Simulation summary

Task: estimate the r2SCAN meta-GGA result for Ga2S2Te in Cc, No. 9.
Answer: lattice constant a 11.59 Å, lattice constant b 7.042 Å, lattice constant c 7.482 Å, density 4.217 g/cm³, mean distance to the nearest neighbour 2.318 Å and β of the conventional cell 121.3 °

Q: What does r2SCAN meta-GGA give for Mn2SnSe4 in Cmmm?
A: The lattice constant a is 7.719 Å, the lattice constant b is 10.91 Å, the lattice constant c is 3.836 Å, the density is 5.596 g/cm³ and the mean distance to the nearest neighbour is 2.706 Å.

Task: estimate the r2SCAN meta-GGA result for HfZrO4 in P2/c, No. 13.
Answer: lattice constant a 5.653 Å, lattice constant b 5.654 Å, lattice constant c 5.999 Å, density 6.550 g/cm³, mean distance to the nearest neighbour 2.055 Å and β of the conventional cell 118.1 °

Task: estimate the r2SCAN meta-GGA result for Sc2Se2Te in Immm, No. 71 (pressurized to 4 GPa).
Answer: lattice constant a 3.904 Å, lattice constant b 5.301 Å, lattice constant c 12.12 Å, density 4.972 g/cm³, mean distance to the nearest neighbour 2.691 Å and shortest distance from Sc to its first shell of neighbours 2.652 Å

Task: estimate the GGA-PBEsol result for SrSb2SnO6 in R3, No. 146.
Answer: lattice constant a 6.016 Å, density 5.343 g/cm³, mean distance to the nearest neighbour 2.067 Å, shortest distance from O to its first shell of neighbours 2.007 Å and longest distance from O to its first shell of neighbours 2.345 Å

Q: What does GGA-PBEsol give for ZrMoN2 in P-6m2, No. 187?
A: The lattice constant a is 2.979 Å, the lattice constant c is 5.578 Å, the density is 8.337 g/cm³ and the mean distance to the nearest neighbour is 2.178 Å.

Task: estimate the r2SCAN meta-GGA result for Al4Sb3As in R-3m, No. 166 (pressurized to 4.5 GPa).
Answer: lattice constant a 3.830 Å, lattice constant c 39.50 Å, density 5.442 g/cm³, mean distance to the nearest neighbour 2.720 Å, shortest distance from Al to its first shell of neighbours 2.623 Å and longest distance from Al to its first shell of neighbours 2.838 Å

Task: estimate the r2SCAN meta-GGA result for ScGe in Cmcm (+0.8% biaxial strain in the (001) plane).
Answer: lattice constant a 4.040 Å, lattice constant b 10.17 Å, lattice constant c 3.754 Å, density 5.065 g/cm³, mean distance to the nearest neighbour 2.700 Å and shortest distance from Sc to its first shell of neighbours 2.784 Å
As measured, ScGe (Cmcm) has a = 4.007, b = 10.06, c = 3.762 Å (powder, diffraction, on the paper's own axes).

Q: What does r2SCAN meta-GGA give for Y2ScInN4 in Pmmm (at 5 GPa)?
A: The lattice constant a is 3.347 Å, the lattice constant b is 4.698 Å, the lattice constant c is 6.669 Å, the density is 6.233 g/cm³, the mean distance to the nearest neighbour is 2.331 Å and the shortest distance from In to its first shell of neighbours is 2.349 Å.

Task: estimate the r2SCAN meta-GGA result for Sc2CuAgSn2S6 in Cm, No. 8 ([100] axis strained uniaxially by +2%).
Answer: lattice constant a 13.79 Å, lattice constant b 3.772 Å, lattice constant c 10.14 Å, density 4.356 g/cm³, mean distance to the nearest neighbour 2.438 Å and shortest distance from Cu to its first shell of neighbours 2.269 Å

Q: What does r2SCAN meta-GGA give for fluorite-type CrO2 in Fm-3m?
A: The lattice constant a is 4.673 Å, the density is 5.468 g/cm³ and the mean distance to the nearest neighbour is 2.023 Å.
As measured, CrO2 (tetragonal, P42/mnm) has a density of 4.89 g/cm³ (298 K).

Task: estimate the GGA-PBEsol result for GeSi3 in P-4m2, No. 115 (pressurized to 1.5 GPa).
Answer: lattice constant a 3.868 Å, lattice constant c 5.460 Å, density 3.188 g/cm³, mean distance to the nearest neighbour 2.359 Å, shortest distance from Si to its first shell of neighbours 2.350 Å and longest distance from Si to its first shell of neighbours 2.385 Å

Task: estimate the r2SCAN meta-GGA result for Cs2LiAlCl6 in Fm-3m, No. 225 (pressurized to 0.5 GPa).
Answer: lattice constant a 10.03 Å, density 3.370 g/cm³, mean distance to the nearest neighbour 2.622 Å, shortest distance from Li to its first shell of neighbours 2.666 Å, longest distance from Li to its first shell of neighbours 2.666 Å and change in volume -1.870 %

Task: estimate the r2SCAN meta-GGA result for MgCu4Sn-type MgLaNi4.
Answer: lattice constant a 7.076 Å, density 7.462 g/cm³ and mean distance to the nearest neighbour 2.620 Å
Experiment gives it a = 7.179 Å (MgCu4Sn type).

Task: estimate the r2SCAN meta-GGA result for Cr3Si in Pm-3n.
Answer: lattice constant a 4.480 Å, density 6.800 g/cm³ and mean distance to the nearest neighbour 2.306 Å
In the lab, it shows a = 4.564 Å (A15, X-ray diffraction) and a density of 6.52 g/cm³ (A15, pycnometric).

Task: estimate the r2SCAN meta-GGA result for Ag2CdGeSe2Te2 in Fmm2, No. 42.
Answer: lattice constant a 8.563 Å, lattice constant b 8.822 Å, lattice constant c 12.40 Å, density 5.770 g/cm³ and mean distance to the nearest neighbour 2.556 Å

Q: What does r2SCAN meta-GGA give for InGaN2 in P3m1, No. 156 ([0001] axis strained uniaxially by -2%)?
A: The lattice constant a is 3.384 Å, the lattice constant c is 5.399 Å, the density is 6.593 g/cm³, the mean distance to the nearest neighbour is 1.990 Å, the shortest distance from Ga to its first shell of neighbours is 1.914 Å and the longest distance from Ga to its first shell of neighbours is 2.031 Å.

Task: estimate the r2SCAN meta-GGA result for Hf2TiVN2 in Pm, No. 6.
Answer: lattice constant a 4.953 Å, lattice constant b 3.074 Å, lattice constant c 5.236 Å, density 10.08 g/cm³, mean distance to the nearest neighbour 2.099 Å and β of the conventional cell 91.40 °

Q: What does r2SCAN meta-GGA give for TiRuIr6 in P4/mmm, No. 123?
A: The lattice constant a is 5.431 Å, the lattice constant c is 3.848 Å, the density is 19.06 g/cm³ and the mean distance to the nearest neighbour is 2.693 Å.

Q: What does HSE06 hybrid DFT give for Ga2S3 in Pbcn, No. 60?
A: The lattice constant a is 9.071 Å, the lattice constant b is 6.128 Å, the lattice constant c is 6.337 Å, the density is 4.443 g/cm³ and the mean distance to the nearest neighbour is 2.389 Å.
Experimentally, Ga2S3 (α) has a density of 3.65 g/cm³.

Q: What does r²SCAN+rVV10 give for Mo4STe7 in P3m1, No. 156?
A: The lattice constant a is 3.494 Å, the lattice constant c is 27.91 Å, the density is 7.368 g/cm³, the mean distance to the nearest neighbour is 2.672 Å, the shortest distance from S to its first shell of neighbours is 2.467 Å and the longest distance from S to its first shell of neighbours is 2.467 Å.

Task: estimate the HSE06 hybrid DFT result for KHS in P21/m, No. 11.
Answer: lattice constant a 4.405 Å, lattice constant b 4.955 Å, lattice constant c 6.644 Å, density 1.682 g/cm³, mean distance to the nearest neighbour 1.881 Å and β of the conventional cell 100.7 °
Experimentally, KHS (P21/m) has a = 4.306, b = 4.91, c = 6.538 Å (4 K, neutron powder diffraction, on the paper's own axes). Experimentally, KHS (B22, R-3m) has a density of 1.71 g/cm³.

Task: estimate the r2SCAN meta-GGA result for Sn3Pb3Si2 in P3m1, No. 156 (+0.5% (0001) biaxial strain).
Answer: lattice constant a 4.544 Å, lattice constant c 14.99 Å, density 6.404 g/cm³, mean distance to the nearest neighbour 2.712 Å, shortest distance from Si to its first shell of neighbours 2.388 Å and longest distance from Si to its first shell of neighbours 2.388 Å

Q: What does r2SCAN meta-GGA give for L12 TiIr3 in Pm-3m, No. 221 (-1% (111) biaxial strain)?
A: The lattice constant a is 3.831 Å, the density is 18.44 g/cm³, the mean distance to the nearest neighbour is 2.696 Å, the shortest distance from Ir to its first shell of neighbours is 2.696 Å, the longest distance from Ir to its first shell of neighbours is 2.722 Å and the strain normal to the (111) plane is 0.463 %.
In experiments on unstrained TiIr3 (Pm-3m), a = 3.845 Å (diffraction).

Q: What does r2SCAN meta-GGA give for K3ClBr2 in P-3m1, No. 164 (pressurized to 0.5 GPa)?
A: The lattice constant a is 4.555 Å, the lattice constant c is 11.16 Å, the density is 2.587 g/cm³, the mean distance to the nearest neighbour is 3.205 Å, the shortest distance from Cl to its first shell of neighbours is 3.152 Å and the longest distance from Cl to its first shell of neighbours is 3.152 Å.

Task: estimate the r2SCAN meta-GGA result for Cd3ZnS3Te in P3m1.
Answer: lattice constant a 4.177 Å, lattice constant c 13.83 Å, density 4.979 g/cm³ and mean distance to the nearest neighbour 2.508 Å

Q: What does r²SCAN+D3(BJ) give for CaSn2N2 in R-3m?
A: The lattice constant a is 3.348 Å, the lattice constant c is 28.02 Å, the density is 5.595 g/cm³ and the mean distance to the nearest neighbour is 2.330 Å.

Q: What does r2SCAN meta-GGA give for Y2SiSe in I41/amd, No. 141?
A: The lattice constant a is 5.810 Å, the lattice constant c is 11.71 Å, the density is 4.787 g/cm³ and the mean distance to the nearest neighbour is 2.875 Å.

Q: What does r2SCAN meta-GGA give for In3Ga2AsSb4 in Imm2, No. 44?
A: The lattice constant a is 4.450 Å, the lattice constant b is 4.451 Å, the lattice constant c is 31.56 Å, the density is 5.555 g/cm³ and the mean distance to the nearest neighbour is 2.702 Å.

Q: What does HSE06 hybrid DFT give for Cd3ZnTe4 in Amm2, No. 38 ([100] axis strained uniaxially by -1.5%)?
A: The lattice constant a is 4.492 Å, the lattice constant b is 9.139 Å, the lattice constant c is 13.06 Å, the density is 5.657 g/cm³, the mean distance to the nearest neighbour is 2.752 Å and the shortest distance from Te to its first shell of neighbours is 2.692 Å.

Q: What does r2SCAN meta-GGA give for Pb3Sn2SeTe4 in I4mm, No. 107 (pressurized to 1.5 GPa)?
A: The lattice constant a is 4.483 Å, the lattice constant c is 31.68 Å, the density is 7.557 g/cm³, the mean distance to the nearest neighbour is 3.102 Å, the shortest distance from Pb to its first shell of neighbours is 3.155 Å and the longest distance from Pb to its first shell of neighbours is 3.279 Å.

Q: What does HSE06+D3 give for LuScTe2BrCl in Pmm2, No. 25 (-1.5% (001) biaxial strain)?
A: The lattice constant a is 3.950 Å, the lattice constant b is 5.816 Å, the lattice constant c is 8.146 Å, the density is 5.240 g/cm³, the mean distance to the nearest neighbour is 2.728 Å and the shortest distance from Lu to its first shell of neighbours is 2.744 Å.